Within HISS, InRh2Gd in I4/mmm is found to have a total magnetic moment per atom of 1.77 μB/atom.

Within r²SCAN, SnTi in P6_3/mmc is found to have a mean density of states in a window of roughly ±0.2 eV centred on EF of 0.506 states/eV per atom and an average Fermi velocity of 3.295 10⁵ m/s.

SnZnAg2S4 in Pc ((001) in-plane biaxial strain of +0.75%) was studied in HSE06, where its theoretical energy band gap equals 1.82 eV.

cubic CaSiO3 perovskite in Pm-3m was studied in PBEsol, where its minimum optical phonon frequency ω_min at the Γ point (imaginary modes negative) equals 216.7 cm^-1, its average ε∞ equals 3.844, its mean long-wavelength refractive index equals 1.961 and its birefringence (ne − no) equals 0.000. Experiment gives CaSiO3 (wollastonite, P-1) a refractive index of 1.632 (at 589 nm, single listed value) and a size of the birefringence of 0.014 (single crystal, at 589 nm).

Within HSE06, Li2RbSb in Fm-3m is found to have an average volume per atom of 25.2 Å3/atom.

Within PET-OMat-S (machine-learned potential), rock-salt MgTe (pressurized to 0.5 GPa) is found to have an average lattice thermal conductivity at 300 K of 4.906 W m⁻¹ K⁻¹ and an average lattice thermal conductivity of the isotopically pure crystal at 300 K of 4.997 W m⁻¹ K⁻¹.

Within MS0, MnLaAsO6 in P312 is found to have an average volume per atom of 12.3 Å3/atom.

Within r2SCAN+D3(BJ)-ATM, Cu2RuW in Ama2 is found to have a ΔEf of 0.24 eV/atom.

B19 PtV was studied in PBEsol, where its lattice constant a equals 4.351 Å, its b equals 2.670 Å, its lattice parameter c equals 4.746 Å, its mass per unit volume equals 14.82 g/cc and its average nearest-neighbor distance ⟨dNN⟩ equals 2.650 Å. When it is measured, a = 4.413, b = 2.693, c = 4.767 Å (X-ray powder diffraction, on the paper's own axes).

Within PBEsol, Fe2TlNaSe4 in C2 (in the unit cell of NaTlFe2S4) is found to have a total magnetic moment per atom of 0.00 μB/atom.

Sc3Hf2ZrP6 in C2/m was studied in PBEsol, where its average volume per atom equals 17.8 Å3/atom.

MgZn3Se4 in P-4m2 was studied in AM05, where its electron band mass equals 0.12 m₀.

Within r²SCAN, VCdAg2Te4 in I-42m (uniaxial strain ∥ [001]: -1%) is found to have a total magnetic moment per atom of 0.13 μB/atom.

Ca4O4Br3Cl in Cm was studied in HSE06+D3(BJ), where its ΔEf equals -2.30 eV/atom.

Within HSE06, Si4GeC3 in P-43m ((001) in-plane biaxial strain of -0.8%) is found to have a mean density of states in a window of roughly ±0.2 eV centred on EF of 0.061 states/eV per atom, an energy relative to the unstrained structure of 1.717 meV atom⁻¹ and a half-trace of the in-plane stress tensor (compression negative) of -2.735 GPa.

In3ZnBa in I-4m2 was studied in OFR2 (remark: doubtful: it includes the strain energy of another functional's geometry), where its ΔEf equals -0.40 eV/atom.

Within r2SCAN+D3(BJ), Ti2Hf2SSe7 in P3m1 is found to have an average volume per atom of 23.2 Å3/atom.

Within SG4, HgMgTe2 in P3m1 is found to have a bulk modulus K of 39 GPa.

Within mTASK, InAl2BNP3 in Cm is found to have an electron band mass of 0.16 m₀.

Within BEEF-vdW, NiPTe in P3m1 is found to have a ΔEf of -0.05 eV/atom.

Within PET-OMat-S (machine-learned potential), AlInPdBa in R3m is found to have a ΔEf of -0.50 eV/atom.

Al2InNAs2 in Imm2 ((100) in-plane biaxial strain of -2.25%) was studied in PET-OMat-S (machine-learned potential), where its average volume per atom equals 19.6 Å3/atom.

Within SevenNet-l3i5 (machine-learned potential), SrOs2O6 in P-31m is found to have an average volume per atom of 14.4 Å3/atom.

TlKGe2Br6 in R3 was studied in HSE06, where its theoretical energy band gap equals 3.55 eV.